Computed values

| formula | space group | theory | remark | result | experiment |
|---|---|---|---|---|---|
| GePt$_{2}$S$_{4}$Se$_{2}$ | P3m1, No. 156 | r2SCAN+rVV10 | - | density 6.815 g/cm³; mean distance to the nearest neighbour 2.437 Å; lattice constant a 3.565 Å; lattice constant c 16.58 Å; mean distance from the Ge site to its 6 nearest neighbours 2.503 Å | - |
| Ni$_{2}$In | Fd$\bar{3}$m, No. 227 | DFT (r2SCAN) | - | density 9.454 g/cm³; mean distance to the nearest neighbour 2.574 Å; lattice constant a 6.885 Å; shortest distance from Ni to another atom 2.434 Å | - |
| AuNiO$_{2}$ | C2/c, No. 15 | DFT (r2SCAN) | - | density 10.30 g/cm³; mean distance to the nearest neighbour 1.944 Å; lattice constant a 12.35 Å; lattice constant b 3.007 Å; lattice constant c 5.273 Å; β of the conventional cell 108.7 ° | - |
| Sn3SeSTe | No. 15 | DFT (r2SCAN) | - | density 5.872 g/cm³; mean distance to the nearest neighbour 2.975 Å; lattice constant a 7.454 Å; lattice constant b 12.86 Å; lattice constant c 7.464 Å; β of the conventional cell 109.9 ° | - |
| C$_{6}$H$_{8}$I$_{4}$Hg$_{2}$N$_{2}$ | P$\bar{1}$, No. 2 | r2SCAN+D3(BJ) | - | density 4.330 g/cm³; mean distance to the nearest neighbour 1.559 Å; lattice constant a 4.414 Å; lattice constant b 8.431 Å; lattice constant c 10.95 Å; mean distance from the I site to its first shell of neighbours 2.786 Å | - |
| Pd3Ga7 | Im-3m | DFT (r2SCAN) | - | density 7.916 g/cm³; mean distance to the nearest neighbour 2.580 Å; lattice constant a 8.782 Å; mean distance from the Ga site to its first shell of neighbours 2.675 Å | a = 8.772 Å |
| Ta$_{2}$MoRu$_{8}$Ni | P3m1, No. 156 | DFT (r2SCAN) | - | density 12.57 g/cm³; mean distance to the nearest neighbour 2.591 Å; lattice constant a 5.015 Å; lattice constant c 8.038 Å; mean distance from the Ru site to its first shell of neighbours 2.736 Å | - |
| CeCoNiP$_{2}$ | P4/nmm, No. 129 | DFT (PBEsol) | - | density 7.553 g/cm³; mean distance to the nearest neighbour 2.399 Å; lattice constant a 3.967 Å; lattice constant c 8.933 Å; mean distance from the P site to its first shell of neighbours 2.270 Å | - |
| WNbTe4 | No. 35 | r2SCAN+rVV10 | - | density 8.127 g/cm³; mean distance to the nearest neighbour 2.738 Å; lattice constant a 3.642 Å; lattice constant b 14.15 Å; lattice constant c 6.241 Å; mean distance from the Nb site to its 6 nearest neighbours 2.789 Å | - |
| Sr$_{2}$CrTaO$_{6}$ | P4/mbm, No. 127 | DFT (r2SCAN) | not the ground state | density 6.782 g/cm³; mean distance to the nearest neighbour 2.096 Å; lattice constant a 5.574 Å; lattice constant c 7.947 Å | - |
| LaCu$_{6}$As$_{2}$ | P4/mmm, No. 123 | DFT (r2SCAN) | - | density 7.960 g/cm³; mean distance to the nearest neighbour 2.529 Å; lattice constant a 3.998 Å; lattice constant c 8.745 Å; mean distance from the La site to its 16 nearest neighbours 3.353 Å | - |
| Pu2Pt2Ga | P4/mbm | DFT (PBEsol) | not the ground state | density 15.37 g/cm³; mean distance to the nearest neighbour 2.784 Å; lattice constant a 7.285 Å; lattice constant c 3.860 Å; mean distance from the Ga site to its 4 nearest neighbours 2.837 Å | - |